Computed values

Within revPBE, TiSi$_3$C$_4$ in P3m1, no. 156 (-4.5% axial strain in the [11$\bar{2}$0] direction) is found to have a calculated bandgap energy of 0.9 eV.
BaSrCu$_2$O$_4$ in Amm2, no. 38 (+1.6% axial strain in the [100] direction) was studied in PBE, where its near-Fermi-level density of states (DOS, window half-width ≈ 0.2 eV) equals 0.184 states/eV per atom, its energy difference ΔE with respect to the unstrained lattice equals 1.290 meV per atom and its uniaxial tensile stress (negative in compression) equals 2.023 GPa.
Mn$_3$Pd$_2$Ni$_2$ in R3m, no. 160 was studied in PBE (remark: not the ground state; doubtful), where its V/N equals 13 Å3/atom.
BVO$_4$ in I$\bar{4}$, no. 82 (at p = 6 GPa) was studied in GW (G0W0 from PBEsol), where its calculated bandgap energy equals 5.0 eV.
Within Vashishta (force field), InP (-1.5% axial strain in the [110] direction) is found to have a V/N of 25 Å3/atom. Measurements on unstrained InP (F-43m) find a volume of 25.41 Å³/atom (diffraction).
Within r2SCAN, Ga$_3$PAs$_2$ in Cc, no. 9 is found to have a calculated smallest direct gap of 1.393 eV.
Within PBE, Sr2HfZrO6 in Amm2 (at 4 GPa) is found to have a cell parameter a of 8.244 Å, a unit cell dimension b of 5.828 Å, a unit-cell parameter c of 5.844 Å, a ρ of 6.399 g/cm³, a nearest-neighbor distance averaged over all atoms of 2.183 Å and a d$_{min}$(Zr–first shell) of 2.038 Å.
spinel Ni$_3$S$_4$ (+1.5% axial strain in the [111] direction) was studied in optB88-vdW, where its near-Fermi-level density of states (DOS, window half-width ≈ 0.4 eV) equals 0.619 states/eV per atom.
β-Si3N4 in P63/m (+1.5% shear strain between [11-20] and [1-100]) was studied in PBEsol, where its calculated smallest direct gap equals 4.379 eV. Measurements on unstrained Si3N4 (c (cubic), Fd-3m) find a band gap of 4.8 eV.
Within PBE+U, Pb$_3$ZrTi$_2$O$_9$ in Pm, no. 6 (+0.8% biaxial strain parallel to (010)) is found to have a calculated bandgap energy of 2.5 eV.
Within PET-OMat-S (machine-learned potential), BaTiAu$_4$Al$_4$ in P4mm, no. 99 is found to have an E$_f$ of -0.4 eV per atom.
Within PET-OMat-S (machine-learned potential), a two-dimensional crystal of ScAsSe$_2$Te is found to have a lowest zone-center optical phonon frequency (negative if imaginary) of 54.07 cm^-1.
Within r²SCAN+rVV10, In in Im-3m is found to have a near-Fermi-level density of states (DOS, window half-width ≈ 0.2 eV) of 0.449 states/eV per atom and a mean carrier speed at the Fermi energy of 15.79 10⁵ m/s.
PbSrTi$_2$O$_6$ in Fm$\bar{3}$m, no. 225 was studied in MACE-MPA-0 (machine-learned potential) (remark: without LO-TO splitting), where its maximum zone-center phonon frequency (no LO-TO splitting) equals 779 cm^-1.
Ru5Ni in P-6m2 was studied in PBEsol, where its near-Fermi-level density of states (DOS, window half-width ≈ 0.2 eV) equals 0.955 states/eV per atom.
Zn3SiGe2N6 in C2/m was studied in HSE06@PBE, where its calculated bandgap energy equals 2.3 eV.